Q: What does PET-MAD-S 1.6 (machine-learned potential) give for GeMgN2 (R3m)?
A: The bulk modulus is 137 GPa.

Task: estimate the HSE06@PBE result for Al3AsP2 (P3m1) (under uniaxial strain of -2.4% in the [0001] direction).
Answer: computed Eg 2.0 eV

Task: estimate the LAK result for As3In4P (R3m) (+4.5% equibiaxial strain in (0001)).
Answer: average volume per atom 31 Å³ per atom

Q: What does HSEsol give for hexagonal O3Y2 (P-3m1)?
A: The computed smallest direct gap is 6.080 eV.
Experimentally, O3Y2 (Ia-3) has a band gap of 5.6 eV (approximate value).

Q: What does PBEsol give for As4CMoW4 (P3m1) (-2.25% equibiaxial strain in (11-20))?
A: The density of states N(E) averaged over approximately EF ± 0.2 eV is 0.424 states/eV per atom, the ΔE vs. the undeformed cell is 21.92 meV atom⁻¹ and the average in-plane stress (σxx + σyy)/2 (tensile > 0) is -10.65 GPa.

Q: What does PBEsol give for CdSnSbBi (R3m) (+0.75% biaxial strain in the (0001) plane)?
A: The density of states N(E) averaged over approximately EF ± 0.2 eV is 0.181 states/eV per atom, the ΔE vs. the undeformed cell is 0.931 meV atom⁻¹ and the average in-plane stress (σxx + σyy)/2 (tensile > 0) is 0.615 GPa.

Q: What does B3LYP give for SiGe5N8 (Pm)?
A: The computed Eg is 4.5 eV.

Q: What does PBE give for LuNiP (F-43m)?
A: The reciprocal of the direction-averaged inverse hole effective mass is 0.211 m_0, the VRH shear modulus G is 48.24 GPa, the VRH Young's modulus is 127.3 GPa, the C11 is 197.0 GPa and the C12 is 77.55 GPa.

Q: What does PBEsol give for NbO4Y (P-4m2)?
A: The computed smallest direct gap is 2.114 eV.
As measured, NbO4Y (C2/c) has a band gap of 4.4 eV (transmittance).

Task: estimate the MACE-MPA-0 (machine-learned potential) result for AlGaPSb (R3m) (+1% equibiaxial strain in (0001)).
Answer: average volume per atom 25 Å³ per atom

Task: estimate the r²SCAN result for Ca2AlBiO6 (Fm-3m) (at 6 GPa).
Answer: average volume per atom 12 Å³ per atom

Q: What does LDA give for Al2As3Ga (Imm2) (pressure: 1.5 GPa) (remark: doubtful)?
A: The electron band mass is 0.31 m_0.

Task: estimate the PBE+U result for BaCo2O7Sb2 (C2).
Answer: average volume per atom 19 Å³ per atom

Q: What does PBEsol give for GaInO5Zn2 (P6_3/mmc) (-1.5% equibiaxial strain in (0001))?
A: The ΔE vs. the undeformed cell is 4.775 meV atom⁻¹ and the average in-plane stress (σxx + σyy)/2 (tensile > 0) is -4.232 GPa.

Task: estimate the PBE+D3(BJ) result for Bi2Sb2SeTe5 (Cm).
Answer: a 19.99 Å, cell length b 4.293 Å, lattice parameter c 7.434 Å, density ρ 7.235 g/cm³, mean NN distance 2.986 Å and β (conventional cell) 97.37 degrees

Q: What does PBEsol give for NiFe (R-3m)?
A: The magnetic moment per atom is 1.5 μ_B/atom.
When NiFe (alloy, Fm-3m) is measured, the saturation moment per atom is 1.64 μB (magnetic induction).